DFT results

- Pd2Sc2Ge3 (P21/m, no. 11): LDA mean density of states in a window of roughly ±0.4 eV centred on EF 0.470 states/eV per atom
- Mn5Si3-type Zr5Si3 (P63/mcm, no. 193), copper replacing silicon, substituted fraction x = 1/12: PBEsol (remark: doubtful) ΔE_sub 2.4 eV
- GaZn2V (P4/mmm, no. 123), neutral vacant vanadium site, calculated in a cell of 32 atoms: r2SCAN mean density of states in a window of roughly ±0.4 eV centred on EF 0.318 states/eV per atom
- Fe4YbGe2 (P42/mnm, no. 136): PBEsol volume 13 Å³ per atom [experiment: volume 14.47 Å³/atom (diffraction)]
- CoRu5Nb4 (C2/m, no. 12): PET-OMat-S (machine-learned potential) volume 15 Å³ per atom
- Mo2Si3C5 (Imm2, no. 44), (010) facet, 22.9 Å thick film: LDA electron work function 5.4 eV
- AlZn3Y4 (Pmmm, no. 47): HSEsol mean density of states in a window of roughly ±0.4 eV centred on EF 0.583 states/eV per atom
- Zr8N2O3 (C2/m, no. 12), (110) facet, 11.0 Å thick film: MACE-MPA-0 (machine-learned potential) E_surf 1.7 J/m^2
- Fe9NbTa2 (R-3m, no. 166), neutral niobium-on-iron antisite defect (site 2 of 3), relative to the pure elements, supercell of 36 atoms: PBEsol defect formation energy 0.9 eV
- In11CdSc2Y2 (Cm, no. 8), distant pair: r2SCAN+SOC mean density of states in a window of roughly ±0.4 eV centred on EF 0.399 states/eV per atom
- Ni16Au3PdV4 (P-43m, no. 215): PET-OMat-S (machine-learned potential) transverse acoustic velocity vT in polycrystalline form 2.978 km/s, ΘD (elastic) 429.9 K
- Al3ZnPd4La2 (C222, no. 21), yttrium replacing lanthanum, substituted fraction x = 1/8: PBEsol ΔE_sub 0.0 eV